Task: estimate the TM result for MoHf4Si3 (space group I4/mcm, No. 140).
Answer: near-Fermi-level density of states (DOS, window half-width ≈ 0.4 eV) 0.539 states/eV per atom

Q: What does r2SCAN give for ordered Hf2.5Zr0.5Se4 (space group P1, No. 1) ([001] axis strained uniaxially by -0.5%)?
A: The near-Fermi-level density of states (DOS, window half-width ≈ 0.4 eV) is 0.440 states/eV per atom, the ΔE vs. the undeformed cell is 0.163 meV atom⁻¹ and the uniaxial stress (+ tensile, − compressive) is -0.526 GPa.

Q: What does MACE-MPA-0 (machine-learned potential) give for TiZr3Se (space group Pm-3m, No. 221)?
A: The volume is 24.9 Å³/atom.

Task: estimate the PET-OMAD-S+D3(BJ) (machine-learned potential) result for Mo2WS2Se4 (space group Cm, No. 8) (under biaxial strain of -1.2% in the (001) plane).
Answer: ΔE vs. the undeformed cell 2.538 meV atom⁻¹ and ⟨σ∥⟩ (tension positive) -1.956 GPa

Q: What does SOGGA11 give for MgYAu2 (space group P63/mmc)?
A: The enthalpy of formation is -0.84 eV atom⁻¹.

Q: What does r2SCAN give for BiFeTi3Sc3Sb (space group P-6, No. 174)?
A: The near-Fermi-level density of states (DOS, window half-width ≈ 0.4 eV) is 0.702 states/eV per atom, the spin polarization near the Fermi level is 25.49 % and the highest spin magnetic moment among all atomic sites is 2.243 μ_B.

In the lab, Y2S3 (P21/m) shows a formation enthalpy of -1180 kJ/mol (298 K).
Task: estimate the PBEsol result for Y2S3 (space group Ia-3, No. 206).
Answer: enthalpy of formation -2.14 eV atom⁻¹

Task: estimate the MACE-MPA-0 (machine-learned potential) result for SnTi2 (space group P63/mmc, No. 194).
Answer: elastic stiffness coefficient c44 54.21 GPa, Poisson's ratio from the Hill-averaged bulk and shear moduli 0.294, aggregate compressional wave velocity VP 5.873 km/s, polycrystalline transverse sound velocity 3.170 km/s and θD^el 400.6 K

When CuGaO2 (Pna21) is measured, a = 5.46, b = 6.61, c = 5.274 Å (293 K, synchrotron powder X-ray diffraction, on the paper's own axes). When unstrained CuGaO2 (R-3m) is measured, the density is 6.034 g/cm³ (X-ray).
Q: What does HSE06 give for CuGaO2 (space group Pna21) (-2.4% biaxial strain in the (010) plane)?
A: The lattice parameter a is 5.294 Å, the unit-cell parameter b is 6.760 Å, the unit-cell edge length c is 5.241 Å, the density is 5.853 g/cm3, the ⟨dNN⟩ is 1.888 Å and the minimum first-shell distance around Cu is 2.035 Å.

Q: What does GFN1-xTB (tight binding) give for Bi8Te3 (space group R-3m, No. 166)?
A: The arithmetic mean of the Voigt and Reuss shear moduli is 29.85 GPa, the aggregate Young's modulus Y (VRH) is 78.28 GPa, the elastic stiffness coefficient c11 is 113.8 GPa, the elastic stiffness coefficient c12 is 36.34 GPa, the elastic stiffness coefficient c13 is 59.84 GPa and the elastic stiffness coefficient c33 is 82.91 GPa.

Task: estimate the LDA result for In2MgSe4 (space group P-42m, No. 111) (remark: doubtful: it includes the strain energy of another functional's geometry).
Answer: enthalpy of formation -0.73 eV atom⁻¹

Q: What does r2SCAN give for Ba3Fe2CuO8 (space group Pmmm)?
A: The density is 6.479 g/cm3, the ⟨dNN⟩ is 2.127 Å, the lattice parameter a is 3.947 Å, the unit-cell parameter b is 3.948 Å, the unit-cell edge length c is 11.77 Å and the mean distance between the Ba site and its first-shell neighbors is 2.783 Å.